Calculated properties

| formula | space group | system | functional | remark | result | measured |
|---|---|---|---|---|---|---|
| GaPdRhNi | F-43m, #216 | +2% biaxial strain parallel to (001), zero out-of-plane strain | PBEsol | - | mean nearest-neighbour (NN) spacing 2.601 Å; d_min(Pd–first shell) 2.601 Å; maximum first-shell Pd–neighbour separation r_max 2.601 Å | - |
| Ir4MoHf5 | P4/mmm, #123 | - | MS0 | - | calculated bandgap 0.00 eV | - |
| Ba2IrO4 | I4/mmm | +1% biaxial strain in the (001) plane | r²SCAN | - | strain along the (001) plane normal -0.597 % | - |
| Ni5Co | P4/mmm, #123 | +1.5% isotropic strain within the (001) plane | r²SCAN-L | - | near-Fermi-level density of states (DOS, window half-width ≈ 0.2 eV) 1.251 states/eV per atom; spin polarization near E_F -76.10 %; maximum site-projected spin moment 1.748 μ_B | - |
| ZrFeCo4 | F-43m | -3.6% biaxial strain in the (001) plane | CHGNet 0.3.0 (machine-learned potential) | - | mean atomic volume 12.4 Å³/atom | - |
| C14H8Fe2N6O4S4 | P-1, #2 | - | rVV10 | doubtful | m_e* 8.71 mₑ | - |
| Ru2Te3 | R-3, #148 | - | r²SCAN | - | mean atomic volume 22.8 Å³/atom | - |
| Ba2SiS4 | Ama2, #40 | lattice parameters set to Sr2SiS4 values | r²SCAN | doubtful | directionally averaged hole effective mass (harmonic mean) 0.743 mₑ | - |
| In2PdNi | Pmm2, #25 | -1% isotropic strain within the (001) plane | MACE-MPA-0 (machine-learned potential) | - | E_strained − E_unstrained 1.829 meV per atom; mean in-plane normal stress in the tension-positive convention -1.789 GPa | - |
| PbNi7 | P-6m2, #187 | - | PBEsol+SOC | - | magnetic moment per atom 0.30 Bohr magnetons per atom | - |
| Al5Pt2Co2Rh | P4/mmm, #123 | - | r²SCAN | - | calculated bandgap 0.00 eV | - |
| C4H8N3O4As | P1, #1 | - | HSE06+D3(BJ) | - | calculated bandgap 4.58 eV | - |
| alpha-cristobalite GeO2 | P41212 | +2% uniaxial strain along [100], other dimensions held | HSE06 | - | calculated minimum direct band gap 5.528 eV; E_strained − E_unstrained 0.646 meV per atom; longitudinal stress in uniaxial tension (+) or compression (−) 0.921 GPa | unstrained GeO2 (rutile, P42/mnm): band gap 4.6 eV (single crystal, spectroscopic ellipsometry) |
| Cu2C3S3 | P-1, #2 | - | r²SCAN | - | cell parameter a 3.876 Å; unit-cell edge length b 8.234 Å; c-axis length 8.316 Å; theoretical density 3.658 g/cc; mean nearest-neighbour (NN) spacing 1.742 Å; d_min(S–first shell) 1.744 Å | - |
| Ga2Sr3As4 | C2/m, #12 | uniaxial strain ε = +0.5% along [010] | AM05 | - | near-Fermi-level density of states (DOS, window half-width ≈ 0.2 eV) 0.081 states/eV per atom | - |
| Al3In2PAs4 | Imm2, #44 | +1% isotropic strain within the (001) plane | TASK | - | calculated bandgap 2.24 eV | - |